{"compound": "hafnia (HfO2)", "space_group": "P-3m1, No. 164", "method": "HSE06 hybrid DFT", "theoretical band-gap energy [eV]": 6.1, "experimental value": "HfO2 (amorphous): band gap 5.7 eV (electron energy loss spectroscopy)"}
{"compound": "ordered In1.5Al0.5PN", "space_group": "Imm2, No. 44", "method": "HSE06 hybrid DFT", "remark": "doubtful: the step to a band edge, which was taken from another method's bands, may not hold here", "theoretical band-gap energy [eV]": 0.0}
{"compound": "ordered Hf0.5Zr0.5O2", "space_group": "P-4m2, No. 115", "method": "GW (G₀W₀@PBE)", "theoretical band-gap energy [eV]": 5.8}
{"compound": "LaYAl2O6", "space_group": "R32, No. 155", "system": "uniaxially strained by -3% along [0001], zero transverse strain", "method": "HSE06@PBE", "theoretical band-gap energy [eV]": 6.6}
{"compound": "2H-copper indium oxide", "space_group": "P6_3/mmc, No. 194", "system": "uniaxial strain ε = +3% along [0001]", "method": "mBJ", "theoretical band-gap energy [eV]": 0.5}
{"compound": "AuZn2Ga2", "space_group": "Ccc2, No. 37", "system": "-1% biaxial strain parallel to (010)", "method": "DFT (PBE)", "theoretical band-gap energy [eV]": 0.0}
{"compound": "ordered NbS1.5Se0.5", "space_group": "P-6m2, No. 187", "method": "DFT-LDA", "theoretical band-gap energy [eV]": 0.0}
{"compound": "TaWO4", "space_group": "Cmmm, No. 65", "method": "LAK", "theoretical band-gap energy [eV]": 0.0}
{"compound": "chromium disulfide (CrS2)", "system": "2D sheet", "method": "HSEsol", "theoretical band-gap energy [eV]": 1.4}
{"compound": "Hf3W3Si2C4", "space_group": "P3m1", "method": "DFT (PBE)", "theoretical band-gap energy [eV]": 0.0}
{"compound": "TiReSe3Te", "space_group": "P3m1, No. 156", "system": "under 6 GPa", "method": "vdW-DF", "theoretical band-gap energy [eV]": 0.0}
{"compound": "V2GeSi3", "space_group": "C2", "method": "r2SCAN meta-GGA", "theoretical band-gap energy [eV]": 0.0}
{"compound": "ordered Hf0.5Ti0.5O2", "space_group": "I-4m2, No. 119", "system": "uniaxial strain ε = -1% along [001]", "method": "GW (G₀W₀@PBE)", "theoretical band-gap energy [eV]": 3.9, "experimental value": "Hf0.5Ti0.5O2 (orthorhombic, Pbcn): optical gap 3.42 eV (film, annealed, indirect allowed transition, XPS Hf:Ti 0.38:0.62, optical absorption)"}
{"compound": "magnesium metagermanate (MgGeO3)", "space_group": "R32, No. 155", "method": "BLYP", "theoretical band-gap energy [eV]": 2.8, "experimental value": "MgGeO3 (Pbca): optical gap 5.68 eV (polycrystal, 295 K, diffuse reflectance)"}
{"compound": "TaTiC2", "space_group": "P4/mmm, No. 123", "system": "uniaxially strained by +2.4% along [100], zero transverse strain", "method": "SCAN", "theoretical band-gap energy [eV]": 0.0}
{"compound": "ordered Ga0.75Al0.25N", "space_group": "P3m1, No. 156", "system": "under 20 GPa", "method": "HSE06@PBE", "theoretical band-gap energy [eV]": 4.4, "experimental value": "Ga0.75Al0.25N (alloy): optical gap 4.2 eV (film, nanostructure, 10 K, approximate absorption edge, waveguide layer in GaN quantum dot heterostructure, photoluminescence excitation)"}